At the GGA-PBEsol level, C₇Si(112̄0) surface [#156] (film thickness 5.3 Å) shows a calculated electronic band gap of 0.00 eV. At the rSCAN level, a sheet of MoSeTe [P-3m1] (3 layers) shows a calculated electronic band gap of 0.62 eV. According to RPBE, SnSi [#119] has a calculated electronic band gap of 0.00 eV. At the HSE06@PBE level, the (10-10) surface of alpha-quartz SiO2 [P3221] (11.4 Å film) shows a calculated electronic band gap of 4.50 eV. As measured, bulk SiO2 (quartz, P3121) has a band gap of 9.0 eV (approximate). At the GGA-PBE level, In₂AlSb₃ [#156] shows a calculated electronic band gap of 0.22 eV. At the HSE06 level, KGaF₄(100) surface [#119] (film thickness 11.2 Å) (remark: doubtful: the result may owe much to the strain of another method's geometry) shows a calculated electronic band gap of 7.26 eV. At the PBE+D3(BJ) level, the (001) surface of BaSi [Cmcm] (8.2 Å film) shows a calculated electronic band gap of 0.00 eV. At the LDA level, the (11-20) surface of NiAs-type PtBi [P63/mmc] (4.3 Å film) shows a calculated electronic band gap of 0.00 eV. As measured, bulk PtBi (B8_1, P63/mmc) has a band gap of 0 eV (a metal, no gap). According to GLLB-SC, ScAlN₂ [#141] has a calculated electronic band gap of 2.60 eV. According to HSE06, a freestanding sheet of In₂TeSe [#160] (1 monolayer) has a calculated electronic band gap of 1.92 eV. According to HSE06@PBE, a sheet of tetragonal BiOBr [P4/nmm] (3 layers) has a calculated electronic band gap of 3.10 eV. Experimentally, bulk BiOBr (tetragonal layered BiOBr, P4/nmm) has a band gap of 2.79 eV (powder, UV-visible diffuse reflectance). According to PBE0, rocksalt SnTe [#225] has a calculated electronic band gap of 0.90 eV. In experiments on SnTe (Fm-3m), the band gap is 0.3 eV (NaCl type). At the GGA-PBE level, Ge₂N₂O(010) surface [#36] (film thickness 11.7 Å) shows a calculated electronic band gap of 1.74 eV. According to PBE+D3(BJ), a freestanding sheet of In₂SSe₂ [#8] (2L) has a calculated electronic band gap of 0.74 eV. At the HSE06 level, the (010) surface of CuGaSSe [Cc] (7.7 Å film) shows a calculated electronic band gap of 2.42 eV. When bulk CuGaSSe (I-42d) is measured, the band gap is 2.08 eV (experimental value quoted from Samanta). According to GGA-PBEsol, Mg3PAs [Pmm2] has a calculated electronic band gap of 1.18 eV. According to HSE06@PBE, TlPbI₃ [#63] has a calculated electronic band gap of 2.76 eV. In experiments on it, the band gap is 2.3 eV. At the PBE+D3(BJ) level, zincblende GaSb(110) surface [#216] (film thickness 6.6 Å) (remark: doubtful: the gap is so narrow that the bands may be crossed or inverted) shows a calculated electronic band gap of 0.12 eV. In the lab, bulk GaSb (F-43m) shows a band gap of 0.67 eV. According to r²SCAN, LaCuOS(100) surface [#129] (film thickness 5.9 Å) has a calculated electronic band gap of 1.09 eV. As measured, bulk LaCuOS (P4/nmm) has a band gap of 3.1 eV (298 K). At the GGA-PBE level, zincblende CdTe(110) surface [#216] (film thickness 13.8 Å) shows a calculated electronic band gap of 1.29 eV. When bulk CdTe (zincblende, F-43m) is measured, the band gap is 1.49 eV (298 K, direct). At the HSE06@PBE level, Al5Ga3C2O8 [P1] shows a calculated electronic band gap of 4.78 eV. According to r²SCAN, ZrTiC₂(112̄0) surface [#166] (film thickness 8.0 Å) has a calculated electronic band gap of 0.00 eV. At the r²SCAN level, TaNb₃O₈ [#65] shows a calculated electronic band gap of 0.00 eV. At the HSE06@PBE level, In₂Ga₂Te₂SeS [#8] shows a calculated electronic band gap of 0.83 eV. At the HSE06@PBE level, monoclinic InGaO₃(100) surface (film thickness 19.0 Å) (remark: doubtful: differences from other cells or methods may come from unequal k-meshes, smearings or other settings) shows a calculated electronic band gap of 3.36 eV. As measured, bulk InGaO3 (β-Ga2O3 type, C2/m) has a band gap of 3.3 eV (approximate). At the PBE0@PBE level, a freestanding sheet of AsSbSTe₂ [#160] (2L) shows a calculated electronic band gap of 1.37 eV. At the r²SCAN level, a freestanding sheet of Hf₂ZrSeS₅ shows a calculated electronic band gap of 1.34 eV. According to GGA-PBE, alpha-GeTe has a calculated electronic band gap of 0.56 eV. In the lab, it shows an optical gap of 0.5 eV. At the GGA-PBEsol level, GeWO₅ [#51] shows a calculated electronic band gap of 0.20 eV. According to GGA-PBEsol, cubic perovskite RbMgH₃ has a calculated electronic band gap of 2.12 eV. At the GGA-PBE level, a (100) film of CoPt2Ni3 (about 13 Å thick (on the ordered crystal's own axes)) shows a calculated electronic band gap of 0.00 eV. At the GGA-PBE level, a sheet of Mn2P2S3Te3 [Cm] (1 layer) shows a calculated electronic band gap of 0.00 eV.